orthorhombic CsCu$_{5}$S$_{3}$ (#51) by PBE0 => PBE0 band gap 1.83 eV [experiment: band gap 1.41 eV (UV-vis diffuse reflectance)]
Li2MnCl4 (Fd-3m) by PBE0 => PBE0 band gap 6.57 eV
orthorhombic plutonium tetrafluoride (PuF$_{4}$) (#37) by PBE0 => PBE0 band gap 4.59 eV
βII-lithium cobalt silicate by PBE0 => PBE0 band gap 5.77 eV
FeSiF6 (P-1) by PBE0 => PBE0 band gap 5.15 eV
alpha-lithium metaborate by PBE0 => PBE0 band gap 8.16 eV [experiment: optical gap 7.56 eV (vacuum-UV transmission cutoff)]
orthorhombic CsNa$_{2}$BO$_{3}$ (#59) by PBE0 => PBE0 band gap 5.94 eV
monoclinic Si$_{2}$O$_{2}$NF (#4) by PBE0 => PBE0 band gap 7.63 eV
Rb3Cd2F7 (I4/mmm) by PBE0 => PBE0 band gap 6.37 eV
Rb2AlCrF6 (Fm-3m) by PBE0 => PBE0 band gap 2.28 eV
rhombohedral EuSiF$_{6}$ (#166) by PBE0 => PBE0 band gap 5.43 eV
orthorhombic RbBaPS$_{4}$ (#62) by PBE0 => PBE0 band gap 3.98 eV
rhombohedral europium(II) phosphate (Eu$_{3}$(PO$_{4}$)$_{2}$) (#166) by PBE0 => PBE0 band gap 3.97 eV
tetragonal calcium silicon nitride (CaSiN$_{2}$) (#122) by PBE0 => PBE0 band gap 6.15 eV [experiment: CaSiN2 (orthorhombic, Pbca): optical gap 4.16 eV (approximate value, diffuse reflection spectrum)]
triclinic RaAgF$_{6}$ (#2) by PBE0 => PBE0 band gap 2.96 eV
triclinic Na$_{2}$CuCoF$_{6}$ (#2) by PBE0 => PBE0 band gap 4.22 eV
triclinic CoRuF$_{8}$ (#2) by PBE0 => PBE0 band gap 3.72 eV
tetragonal Rb$_{2}$AuSn (#115) by PBE0 => PBE0 band gap 1.72 eV
triclinic N$_{2}$S$_{3}$O (#1) by PBE0 => PBE0 band gap 3.34 eV
trigonal Ca$_{18}$B$_{7}$N$_{7}$F$_{36}$ (#143) by PBE0 => PBE0 band gap 6.64 eV
triclinic LiB$_{2}$O$_{3}$ (#2) by PBE0 => PBE0 band gap 4.64 eV
Rb2PtAs2 (Cmcm) by PBE0 => PBE0 band gap 1.93 eV
triclinic Co$_{3}$(PO$_{4}$)$_{2}$(OH)$_{2}$ (#2) by PBE0 => PBE0 band gap 3.76 eV
HgF2 (Fm-3m) by PBE0 => PBE0 band gap 3.63 eV
CdCl2-type cobalt(II) chloride by PBE0 => PBE0 band gap 5.03 eV [experiment: optical gap 3.35 eV (single crystal, charge-transfer absorption edge)]
high-temperature cubic rubidium perchlorate by PBE0 => PBE0 band gap 8.01 eV
RbCaH3 (Pm-3m) by PBE0 => PBE0 band gap 5.19 eV
tetragonal CsMn$_{2}$AsPo (#107) by PBE0 => PBE0 band gap 2.44 eV
Rb2NaLuBr6 (P21/c) by PBE0 => PBE0 band gap 6.56 eV
orthorhombic LiMn$_{2}$F$_{5}$ (#63) by PBE0 => PBE0 band gap 5.69 eV
trigonal Li$_{2}$SrS$_{2}$ (#164) by PBE0 => PBE0 band gap 4.92 eV
matlockite-type europium fluorobromide by PBE0 => PBE0 band gap 4.03 eV